DFT results

We ran DFT (r2SCAN) on ScIr₂Ga (space group Fm-3m, #225) and found that its theoretical band gap is 0.00 eV.
We ran HLE17 on TiNbPd₄ (space group C2/m, #12) (constrained to the TiVPd₄ lattice) and found that its density of states within about 0.2 eV of the Fermi energy is 0.766 states/eV per atom.
When C₁₀H₄N₂S₂ (space group P-1, #2) ((010) in-plane biaxial strain of -0.5%) is calculated with HSE06+D3, the theoretical lowest direct bandgap is 3.007 eV and the reciprocal of the direction-averaged inverse hole effective mass is 2.033 m0.
When MoS2 (space group R-3m) is calculated with rev-vdW-DF2, the density of states within about 0.2 eV of the Fermi energy is 0.402 states/eV per atom and the average vF is 3.810 10⁵ m/s.
Experiment gives VRh3 (Pm-3m) a volume of 13.55 Å³/atom (diffraction). We ran PET-OMat-S (machine-learned potential) on L12 VRh₃ and found that its cell volume per atom is 13.7 Å3/atom.
We ran DFT (LDA) on HfOI2 (space group R3m) (at 0.5 GPa) and found that its cell volume per atom is 22.3 Å3/atom.
When SnRhF₆ (space group R-3, #148) is calculated with SevenNet-l3i5 (machine-learned potential), the B0 is 39 GPa.
When RhAs (space group Pnma) (+0.8% uniaxial strain along [001]) is calculated with PET-OMAD-S (machine-learned potential), the strain energy per atom is 0.420 meV/atom and the uniaxial stress (tension positive) is 1.118 GPa.
When V₇Mn (space group I4/mmm, #139) is calculated with DFT (r2SCAN), the cell volume per atom is 12.8 Å3/atom.
When PbZn₂O₃ (space group Immm, #71) (at 5 gigapascals) is calculated with hybrid DFT (HSE06), the CBM effective mass is 0.82 m0.
When a sheet of SnMgSSe (+0.75% biaxial strain in its plane) is calculated with DFT (PBEsol), the CBM effective mass is 0.21 m0.
We ran DFT (r2SCAN) on NbCo₃Si₅ (space group I-4m2, #119) and found that its cell volume per atom is 13.4 Å3/atom.